PET-OMat-S (machine-learned potential) gives ordered Sn0.25Ge0.75S0.5Se0.5 in R3m (-0.5% biaxial strain in the (0001) plane) a ΔE vs. the undeformed cell of 0.208 meV per atom and an average of the two in-plane principal stresses (tension taken as positive) of -0.283 GPa.

DFT-r2SCAN gives In2O3 in C2/m (remark: without LO-TO splitting) a highest phonon wavenumber at q = 0 (without LO–TO splitting) of 643 cm-1. Experimentally, In2O3 (cubic bixbyite, Ia-3) has a highest zone-centre phonon of 636.2 cm⁻¹ (single crystal, 10 K, Raman spectroscopy).

AM05 gives YRu2AlSi in I4mm a DOS within ~0.2 eV of E_F of 0.398 states/eV per atom.

DFT-r2SCAN predicts that Zr2Co2Ag in Immm (+1.5% biaxial strain in the (001) plane, other dimensions held) has a lowest zone-centre optic mode frequency (negative when imaginary) of 104.8 cm-1.

OFR2 predicts that PtSrP2 in P2/m has a V/N of 21.4 Å³/atom.

SevenNet-0 (machine-learned potential) gives PtAu2Sc3 in P4/mmm a single-crystal elastic constant C44 of 23.19 GPa, a Poisson's ratio (Voigt–Reuss–Hill average) of 0.444, a polycrystalline longitudinal sound velocity of 3.460 km/s, a polycrystalline transverse sound velocity of 1.097 km/s and a Debye temperature from elastic constants of 138.6 K.

MACE-MPA-0 (machine-learned potential) gives GaLa3Sc4O12 in P-1 (remark: without LO-TO splitting) a highest phonon wavenumber at q = 0 (without LO–TO splitting) of 666 cm-1.

DFT (LDA) gives GaSc3O in Pm-3m an E_form of -1.79 eV atom⁻¹.

DFT-HSE06 predicts that Ag2AsGaO4 in P-3m1 has a lowest zone-centre optic mode frequency (negative when imaginary) of -213.0 cm-1.

SevenNet-0 (machine-learned potential) predicts that TiSiO4 in I-4 (-1% biaxial strain in the (001) plane) has a ΔE vs. the undeformed cell of 0.350 meV per atom and an average of the two in-plane principal stresses (tension taken as positive) of -0.364 GPa.

DFT-PBEsol gives ordered Na0.5Li0.5CoO2 in R-3m (1 + 1 superlattice) a hole effective mass (harmonic mean over directions) of 3.881 m_0, an arithmetic mean of the Voigt and Reuss shear moduli of 90.16 GPa, an aggregate Young's modulus Y (VRH) of 226.5 GPa, a single-crystal elastic constant C11 of 346.2 GPa, a single-crystal elastic constant C12 of 106.5 GPa and a single-crystal elastic constant C13 of 75.07 GPa.

DFT-PBEsol gives Ti2Ge in P-62m a DOS within ~0.2 eV of E_F of 0.595 states/eV per atom.

DFT-r2SCAN gives Ga2AlAs3 in P3m1 (at 1 GPa) a (V − V_0)/V_0 of -1.284 %.

DFT-r2SCAN gives NbNiGe in P4/nmm a V/N of 14.2 Å³/atom.

DFT-PBEsol predicts that ordered RaSr0.5Ca0.5Br4 in C2/m (remark: without LO-TO splitting) has a highest phonon wavenumber at q = 0 (without LO–TO splitting) of 156 cm-1.

DFT-HSE06 predicts that PdBaSiGe2 in Fmm2 has a DOS within ~0.4 eV of E_F of 0.311 states/eV per atom.